Calculated properties

[r²SCAN+D3(BJ)] C6H5N3OS (P21) (remark: doubtful: two programs disagree under rVV10): lattice constant b = 3.721 Å
[r2SCAN] Ag2CuF4 (Cmce), +1% biaxial strain in the (001) plane (remark: doubtful): lattice constant b = 7.789 Å, lattice constant c = 5.968 Å, longest distance from Ag to its first shell of neighbours = 2.512 Å, strain normal to the (001) plane = -1.585 %
[r²SCAN+D3(BJ)] C₂₄H₁₈N₆ (P1̄, No. 2): lattice constant b = 8.536 Å, lattice constant c = 9.440 Å, density = 1.394 g/cm³, mean distance to the nearest neighbour = 1.155 Å, shortest distance from C to its first shell of neighbours = 1.082 Å, longest distance from C to its first shell of neighbours = 1.490 Å [observed: a = 6.899, b = 8.655, c = 9.67 Å (single crystal, 298 K, single-crystal X-ray diffraction, on the paper's own axes)]
[HSE06+D3] C22H16N2 (P21/c), at 0.5 GPa (remark: doubtful: two programs disagree under rVV10): lattice constant b = 7.421 Å [observed: C22H16N2 (P21/c): a = 9.059, b = 7.515, c = 12.102 Å (single crystal, 120 K, single-crystal X-ray diffraction, on the paper's own axes)]
[r2SCAN] KAlTe₂ (C2/c, No. 15) (remark: doubtful): lattice constant b = 11.47 Å
[HSE06] K₂Cu₂TiSe₄ (C222, No. 21) (remark: doubtful: two programs disagree under PBEsol): lattice constant b = 13.42 Å
[r2SCAN] YRuAu (Imma) (remark: doubtful): lattice constant b = 5.561 Å, mean distance from the Au site to its 6 nearest neighbours = 2.758 Å
[r2SCAN] Ba₂PtCu (Amm2, No. 38) (remark: doubtful: two programs disagree under PBEsol): lattice constant b = 4.540 Å, lattice constant c = 11.87 Å
[r2SCAN] ε-Bi₂O₃, +2% axial strain in the [100] direction: lattice constant b = 12.66 Å, lattice constant c = 5.587 Å, density = 8.436 g/cm³, mean distance to the nearest neighbour = 2.118 Å, shortest distance from Bi to its first shell of neighbours = 2.100 Å, longest distance from Bi to its first shell of neighbours = 2.553 Å [observed: Bi2O3 (Pccn): a = 4.955, b = 12.73, c = 5.585 Å (293 K, diffraction, on the paper's own axes); unstrained Bi2O3 (bismite, P21/c): density = 9 g/cm³]
[HSE06+D3] C₄H₈N₃O₄As (P1, No. 1) (remark: doubtful: two programs disagree under rVV10): lattice constant b = 6.425 Å
[r²SCAN+D3(BJ)] C₇H₈N₄S (P2₁, No. 4): lattice constant b = 5.407 Å, lattice constant c = 17.17 Å, density = 1.504 g/cm³, mean distance to the nearest neighbour = 1.190 Å, β of the conventional cell = 91.65 °
[PBEsol] AuGaClBr₃ (P1, No. 1): lattice constant b = 6.464 Å, lattice constant c = 6.710 Å, mean distance from the Au site to its 4 nearest neighbours = 2.874 Å
[HSE06+D3] C₂H₂N₂O (Pnma, No. 62), P = 2 GPa (remark: doubtful: two programs disagree under rVV10): lattice constant b = 4.887 Å [observed: C2H2N2O (Pnma): a = 8.519, b = 5.427, c = 7.235 Å (single crystal, 293 K, single-crystal X-ray diffraction, on the paper's own axes)]
[r2SCAN] MgRuGa (Cmcm, No. 63) (remark: doubtful): lattice constant b = 9.502 Å
[r2SCAN] ScPtAuCu (Pmmm, No. 47), biaxially strained by +0.75% in the (001) plane: lattice constant b = 3.979 Å, density = 12.98 g/cm³, mean distance to the nearest neighbour = 2.795 Å, shortest distance from Cu to its first shell of neighbours = 2.795 Å, longest distance from Cu to its first shell of neighbours = 2.857 Å, strain normal to the (001) plane = -1.163 %
[r²SCAN+D3(BJ)] C₁₀H₆As₄O₄ (Fmmm, No. 69): lattice constant b = 11.88 Å, lattice constant c = 18.25 Å, density = 2.302 g/cm³, mean distance to the nearest neighbour = 1.272 Å